DFT-HSE06 gives Ag2CuRbTeSe (Cm) a calculated band gap of 2.47 eV. SCAN gives Ga2Se3 (gallium selenide) (Pnma) a calculated band gap of 1.47 eV. As measured, Ga2Se3 (β, Cc) has a band gap of 2.04 eV (77 K, indirect, electroabsorption). DFT (LDA) predicts that TaWGeSi3 (Amm2) has a calculated band gap of 0.00 eV. HSE12s gives BaAgZnIn intermetallic (R3m) a calculated band gap of 0.00 eV. DFT-HSE06 predicts that Cs2Sb2OTe3 (P1) has a calculated band gap of 1.91 eV. DFT-HSE06 gives SrCaSbI (R3m) a calculated band gap of 1.87 eV. evGW0@r2SCAN gives ScLi2O6Cl (R-3) a calculated band gap of 4.59 eV. HSEsol predicts that SrC2 (strontium carbide) (C2/m) (on the lattice of CaC2) has a calculated band gap of 3.09 eV. DFT-HSE06 predicts that ZnY2F8 (C2/m) has a calculated band gap of 8.46 eV. DFT-PBEsol gives MgH4O2BrCl (Cm) a calculated band gap of 4.37 eV. DFT-r2SCAN gives AlIn3N3As (Cm) a calculated band gap of 0.00 eV. HSE12s predicts that Cu2NbAs2 (P-3m1) has a calculated band gap of 0.00 eV. DFT-HSE06 gives LaCuSi (lanthanum copper silicide) (P-6m2) a calculated band gap of 0.00 eV. DFT-r2SCAN predicts that Sc2AsSe (P63/mmc) (on the lattice of Sc2AsTe) has a calculated band gap of 0.00 eV. revPBE0 predicts that Ba4PI4Br (C2/m) (+1.6% biaxial strain in the (100) plane) has a calculated band gap of 3.24 eV. DFT-HSE06 gives Pb2SeTe (P4/nmm) (+2.4% biaxial strain in the (001) plane) a calculated band gap of 0.96 eV. As measured, unstrained PbSe0.5Te0.5 (alloy, Fm-3m) has a band gap of 0.3 eV (300 K, optical gap). DFT-HSE06 predicts that BeCdSi2As4 (I-4) has a calculated band gap of 1.83 eV. DFT-HSE06 gives Mg3CdO4 (magnesium cadmium oxide) (Pmmm) (-0.75% uniaxial strain along [100]) a calculated band gap of 3.50 eV. DFT-HSE06 gives LiIrSe2 (R-3m) (on the lattice of LiIrS2) a calculated band gap of 1.45 eV. HISS gives Sr2AuBiO6 (strontium gold bismuth oxide) (C2/m) (-0.8% biaxial strain in the (010) plane) a calculated band gap of 3.70 eV. DFT-PBEsol predicts that Zr3CuAu2Ga3Sn3 (P-1) (-3% biaxial strain in the (010) plane) has a calculated band gap of 0.00 eV. evGW0@r2SCAN gives Rb2Na2SSe (P4mm) a calculated band gap of 3.11 eV. DFT-HSE06 predicts that Cu2AlGaSe4 (copper aluminum gallium selenide) (I-4) has a calculated band gap of 1.78 eV. Experiment gives CuAl0.5Ga0.5Se2 (alloy) a band gap of 2.21 eV (single crystal, 10 K, from A exciton series, wavelength-modulated reflectivity). evGW@r2SCAN predicts that CsAuICl (Cm) has a calculated band gap of 6.83 eV. DFT-HSE06 predicts that Sc4CuPd3 intermetallic (P4/mmm) has a calculated band gap of 0.00 eV. DFT-PBEsol gives C54 Al2Ru (+0.75% uniaxial strain along [010]) (remark: doubtful: the gap is so narrow that the bands may be crossed or inverted) a calculated band gap of 0.08 eV. In the lab, unstrained Al2Ru (Fddd) shows a band gap of 0.3 eV (polycrystal, 95% dense, Arrhenius fit of resistivity above 500 K). DD-r2SCANH gives RbNa2BN2 (I4/mmm) a calculated band gap of 4.54 eV. TASK gives Al4Te3SeAt4 (P1) (at 1 GPa) a calculated band gap of 2.39 eV. PBEsol+SOC predicts that LaNi2P2 (lanthanum nickel phosphide) (I4/mmm) (at 2.5 GPa) has a calculated band gap of 0.00 eV. Experimentally, LaNi2P2 (I4/mmm) at ambient pressure has a band gap of 0 eV (a metal, no gap). mTASK predicts that RaO2 (radium oxide) (C2/m) has a calculated band gap of 4.88 eV. DFT-HSE06 predicts that Bi4SeTe5 (C2/m) has a calculated band gap of 0.15 eV. DFT (LDA) predicts that TaPd2Al intermetallic (P4/mmm) (+2% biaxial strain in the (001) plane) has a calculated band gap of 0.00 eV.